Computed values

r2SCAN meta-GGA predicts that lithium metavanadate (LiVO$_3$) (P2$_1$/c, #14) has a theoretical least direct gap of 3.47 eV. In the lab, LiVO3 (C2/c) shows a band gap of 3.1 eV (powder, 295 K, diffuse reflectance).

r2SCAN meta-GGA predicts that Sr$_2$NiPdH$_6$ (Fm$\bar{3}$m, #225) has a formation energy of -0.53 eV/atom.

strained cells' stresses (r2SCAN+rVV10) gives Pb$_7$Bi$_4$Te$_{11}$Se$_2$ (C2/m, #12) a longitudinal modulus, as AMSET was given it of 61 GPa.

r2SCAN, with independent particles gives CsBa$_2$Pd$_2$Si$_{15}$ (R3, #146) (gap: HSE06) a thickness for an optical density of 3 at 193 nm of 47 nm, a film's refractive index n at 193 nm of 1.00 and a film's extinction coefficient k at 193 nm of 2.38.

r2SCANh gives tetragonal barium tungsten oxide a static dielectric constant of 8.5. When it is measured, the static permittivity is 8.2 (ceramic, microwave frequency, sintered).

r2SCAN meta-GGA predicts that Sr$_3$NdO$_4$ (Pm$\bar{3}$m, #221) has a contrast of the reflectance between polarisations at 555 nm of 0 points.

r2SCAN meta-GGA gives TlYO$_3$ (Ibca, #73) a formation energy of -2.29 eV/atom.

r2SCAN meta-GGA predicts that the (0001) surface of Mg$_2$Nb$_3$AlB$_{12}$ (P6/mmm, #191) has a work function of 3.74 eV.